Calculated properties

Calculations on Cu3 Pd12 Sn4 (I-43d) with r²SCAN yield an atomic volume of 15.7 Å³ per atom. Calculations on Rb4MgBr6 (R-3c) with r2SCAN+rVV10 yield an atomic volume of 34.9 Å³ per atom. With r²SCAN, we obtain for Al1 Be1 Ga1 N4 Si1 (Pc) an atomic volume of 9.6 Å³ per atom. With r2SCAN+rVV10, we obtain for Ga1 La3 Te2 (Fddd) an atomic volume of 33.2 Å³ per atom. Calculations on Ba31ScO31N (P4mm) with r2SCAN0 yield an atomic volume of 20.8 Å³ per atom. With r²SCAN, we obtain for Cu3 Ga2 Ir1 O6 (C2/m) an atomic volume of 11.3 Å³ per atom. In the lab, K1 La1 O2 (R-3m) shows a volume of 18.49 Å³/atom (diffraction). With r²SCAN, we obtain for K1 La1 O2 (R-3m) an atomic volume of 18.6 Å³ per atom. Calculations on Ce2 N10 Zn1 Zr5 (Cm) with r²SCAN yield an atomic volume of 12.9 Å³ per atom. Calculations on Co3 Ga2 Ir1 Ta2 (P-4m2) with r²SCAN yield an atomic volume of 13.7 Å³ per atom. With r²SCAN, we obtain for B8 Cr1 Mn1 (P2/m) an atomic volume of 7.3 Å³ per atom. Experiment gives As3 Cs1 Zn4 (P4/mmm) a volume of 23.08 Å³/atom (200 K, diffraction). Calculations on As3 Cs1 Zn4 (P4/mmm) with r2SCAN+rVV10 yield an atomic volume of 22.7 Å³ per atom. With r²SCAN, we obtain for Ga1 O12 Ti3 Tl9 (P1) an atomic volume of 19.5 Å³ per atom. Calculations on Li15CrO8 (Cm) with r²SCAN yield an atomic volume of 8.1 Å³ per atom. Calculations on Ca4Ga6O12(O2) (R3m) with HSE yield an atomic volume of 15.6 Å³ per atom. With r²SCAN, we obtain for Mn5GaB2 (I4/mcm) an atomic volume of 10.8 Å³ per atom. With r²SCAN, we obtain for SrPbAl4O2(BO3)4 (P-1) an atomic volume of 12.3 Å³ per atom. Calculations on Co2Ni5Ga4Sb4 (R-3m) with r²SCAN yield an atomic volume of 15.1 Å³ per atom. With r2SCAN+rVV10, we obtain for B6 Mo1 O12 (R-3) an atomic volume of 12.4 Å³ per atom. Calculations on Ir12 K5 Si12 Th4 (Cmmm) with r2SCAN+rVV10 yield an atomic volume of 23.8 Å³ per atom. Calculations on Th4CN3 (Pm-3m) with HSEsol yield an atomic volume of 17.3 Å³ per atom. With HSE, we obtain for La2MgO4 (Cmce) an atomic volume of 13.7 Å³ per atom. Calculations on Bi1 Na1 Ni7 (P4/nmm) with r2SCAN+rVV10 yield an atomic volume of 14.9 Å³ per atom. Calculations on Al1 Ge2 Mg2 P5 (C2221) with r²SCAN yield an atomic volume of 21.7 Å³ per atom. With r²SCAN, we obtain for HfTaW2C4 (P-3m1) an atomic volume of 10.9 Å³ per atom.